DFT results

Compound	Symmetry	System	Method	Remark	Result	measured
zincblende ZnS	-	-	GW (G0W0@LDA)	-	calculated Eg 3.19 eV	band gap = 3.7 eV (295 K, optical transmission)
NaBiO3	R3c	relaxed from R3c	LAK	-	electron effective mass m* 0.66 m_0	-
ScGaGeSiO7	P1	under biaxial strain of -1% in the (001) plane	r2SCAN	-	εs 11.0	-
Ba2TiSi2O8	P4bm	+4.5% biaxial strain in the (001) plane, other dimensions held	r2SCAN	-	mean nearest-neighbour distance 1.818 angstrom; smallest first-neighbour distance of titanium 1.678 angstrom; d_max from Ti to its first coordination shell 1.678 angstrom	-
Ga3AlN4	C2/m	using the Sc3AlN4 cell parameters	GLLB-SC	-	electron effective mass m* 0.27 m_0	-
Li3Pb	Fm-3m	-	PBE	-	elastic stiffness coefficient c44 30.81 GPa; Hill-averaged Poisson ratio 0.233	-
Ag3Bi2SbO6	P-3m1	-	r2SCAN	-	ρ_calc 8.773 g/cm^3; mean nearest-neighbour distance 2.432 angstrom; unit cell dimension a 3.548 angstrom; lattice constant c 16.66 angstrom; average O-site bond length (6 nearest neighbors) 2.478 angstrom	-
Mg2AuIn	Pmm2	under biaxial strain of -1% in the (010) plane	PBE	doubtful	total energy per atom referenced to zero strain 1.020 meV atom⁻¹	-
MgGeN2	P3m1	+1.6% uniaxial strain along [0001]	HSE06	-	calculated Eg 1.19 eV	MgGeN2 (Pna21): band gap = 4.28 eV (film, optical transmittance)
Cd2SSe	R3m	R3m-ordered, unlike-pair fraction 25%	SevenNet-l3i5 (machine-learned potential)	-	E_form -0.63 eV atom⁻¹	-
Hg4SSe3	Cm	-	PBEsol	-	average Hg-site bond length (4 nearest neighbors) 2.635 angstrom	-
LaIn2	Imma	-	r2SCAN	-	E_form -0.67 eV atom⁻¹	-
Mo3InSe3	P63/m	-	PBE	-	average volume per atom 23.0 A^3/atom	-
CdS	P-6m2	-	SevenNet-0 (machine-learned potential)	doubtful: it includes the strain energy of another functional's geometry	E − EWZ 257.4 meV atom⁻¹	-
TaSiC2	P63mc	-	PBEsol	without LO-TO splitting	top zone-centre optical mode 727 1/cm	-
Fe4Pt	R-3m	-	PBE	-	ρ_calc 10.90 g/cm^3; mean nearest-neighbour distance 2.484 angstrom; unit cell dimension a 4.155 angstrom; lattice constant c 12.79 angstrom; average Pt-site bond length (8 nearest neighbors) 2.577 angstrom	-